Computed values

Crystal; Space group; Case; Method; Remark; Result; observed
Na2AlH5; P4/mmm; +1.2% biaxial strain in the (110) plane; r2SCAN; -; electron effective mass m* 0.45 m₀; -
orthorhombic Fr3NaBrCl3; Amm2; -; PET-MAD-S 1.6 (machine-learned potential); -; formation enthalpy -2.01 eV per atom; -
Ta2MoPd9; P4/mmm; -; PBEsol; -; formation enthalpy -0.24 eV per atom; -
tetragonal CaMoO4; P4/nbm; -; HSE06; -; formation enthalpy -2.54 eV per atom; CaMoO4 (I41/a): formation enthalpy = -2.671 eV/atom (298 K, Kubaschewski's thermochemical tables)
tetragonal TiCo4Ir3; I4/mmm; external pressure of 9 GPa; PBEsol; -; "D(E) averaged from about 0.2 eV below to about 0.2 eV above EF 1.713 states/eV per atom; spin polarization around the Fermi energy -40.59 %; maximum local spin moment 1.227 Bohr magnetons"; -
TaNb2MoS8; P-6m2; +1.5% uniaxial strain along [1-100]; vdW-DF-cx; -; D(E) averaged from about 0.4 eV below to about 0.4 eV above EF 0.538 states/eV per atom; -
hexagonal Ta4InSnC2; P-6m2; -; GAM; -; formation enthalpy -0.14 eV per atom; -
β-acetonitrile (C2H3N); Cmc21; external pressure of 2 GPa; HSE06+D3; -; "longest N bond length in the first coordination shell 1.154 angstrom; dilatation ΔV/V -12.68 %"; -
trigonal GeC; P3m1; external pressure of 5 GPa; HSE06@PBE; -; calculated Eg 2.69 eV; -
trigonal GaBN2; P3m1; (0001)-plane biaxial strain: +2%; PBEsol; without LO-TO splitting; highest optical phonon frequency at Γ 1043 cm-1; -
monoclinic SnGe4C; Cm; -1% strain applied along the [001] axis; HSE06; -; D(E) averaged from about 0.2 eV below to about 0.2 eV above EF 0.061 states/eV per atom; -
trigonal TiSn3SSe7; P3m1; external pressure of 3 GPa; HSE12; -; calculated Eg 0.81 eV; -
trigonal Mn2Ga2Si; P-3m1; (0001)-plane biaxial strain: -1%; LDA; -; "D(E) averaged from about 0.2 eV below to about 0.2 eV above EF 0.773 states/eV per atom; spin polarization around the Fermi energy -2.92 %; maximum local spin moment 1.356 Bohr magnetons; spin-orbit-induced magnetic anisotropy energy (positive for an easy axis) 0.095 meV atom⁻¹; MCA energy density (+ easy axis, − easy plane) 1.158 MJ/m³; orbital magnetic moment of the most magnetic element 0.029 Bohr magnetons"; -
Ti7Mn2; C2/m; +0.8% biaxial strain in the (001) plane; PBEsol; -; "D(E) averaged from about 0.2 eV below to about 0.2 eV above EF 1.059 states/eV per atom; E_strain 1.433 meV atom⁻¹; avg. in-plane stress (+ = tension) 2.015 GPa"; -
monoclinic RuBi2; C2/m; -; r2SCAN; -; "D(E) averaged from about 0.2 eV below to about 0.2 eV above EF 0.586 states/eV per atom; GH 14.43 GPa; Young's modulus E in the Hill approximation 38.67 GPa; Poisson's ratio (Voigt–Reuss–Hill average) 0.340; longitudinal acoustic velocity (polycrystalline average) 2.322 km s⁻¹; shear sound speed (polycrystalline) 1.144 km s⁻¹"; -
TaNb; P4/nmm; -; PBEsol; -; volume 17.6 Å3/atom; -
rhombohedral CS2; R-3c; -; PBEsol; doubtful: it includes the strain energy of another functional's geometry; formation enthalpy 0.37 eV per atom; -
tetragonal K2InH5; P4/mmm; -; HSE06; -; volume 18.1 Å3/atom; -
monoclinic C28H16N2; C2/c; under +3.6% shear between [010] and [001]; HSE06+D3(BJ); doubtful: the cell isn't fully relaxed; "calculated Eg (direct) 2.220 eV; E_strain 0.066 meV atom⁻¹; τ 0.061 GPa"; -
cubic KCaHgSb; P-43m; -; PET-OMat-S+D3(BJ) (machine-learned potential); -; "longitudinal acoustic velocity (polycrystalline average) 3.159 km s⁻¹; shear sound speed (polycrystalline) 1.948 km s⁻¹; Debye temperature derived from elastic moduli 205.7 K"; -
AgInOS; P21/c; on the lattice of AgGaOS; PBEsol; -; electron effective mass m* 0.43 m₀; -
MnRu2Al3; P4/mmm; -; r2SCAN; doubtful; volume 13.6 Å3/atom; -
orthorhombic V3SiO; Cmcm; -; PBEsol; -; calculated Eg 0.00 eV; -
Mn5Ga2C3; R-3m; on the lattice of Ti5Ga2C3; PBEsol+DMFT; -; "long-time d-shell moment in the paramagnet (maximum over sites) 2.160 Bohr magnetons; largest instantaneous d-shell moment m_inst 2.780 Bohr magnetons"; -
Heusler ZrPd2In; -; -; M06-SX; -; "D(E) averaged from about 0.2 eV below to about 0.2 eV above EF 0.474 states/eV per atom; average band velocity magnitude at EF 5.862 10⁵ m/s"; -
rhombohedral LiRhS2; R-3m; -; r2SCAN; -; electron effective mass m* 0.74 m₀; -
tetragonal Sc2ZrCo3; P4/mmm; -; PBEsol; -; lowest optical-branch frequency at the BZ center (negative for an imaginary mode) 91.08 cm-1; -
orthorhombic Rh3AgCu2Al2; Pmmm; +0.8% strain applied along the [010] axis; r2SCAN; -; "D(E) averaged from about 0.2 eV below to about 0.2 eV above EF 0.353 states/eV per atom; E_strain 0.623 meV atom⁻¹; applied uniaxial stress (σ > 0 for tension) 1.831 GPa"; -
orthorhombic CoAuIn; Imma; -; r2SCAN; -; formation enthalpy 0.03 eV per atom; -
NbTiPt2S8; C2/m; -; HSE06; -; calculated Eg 0.00 eV; -
tetragonal ordered Sn0.8Ge0.2Te; I4/mmm; -; PBEsol; -; "GH 29.85 GPa; Young's modulus E in the Hill approximation 74.14 GPa; stiffness matrix element C11 86.89 GPa; stiffness matrix element C12 55.62 GPa; stiffness matrix element C13 2.07 GPa; stiffness matrix element C33 137.8 GPa"; -
hexagonal Sc2V3Fe; P63/mmc; -; PBEsol; -; formation enthalpy 0.03 eV per atom; -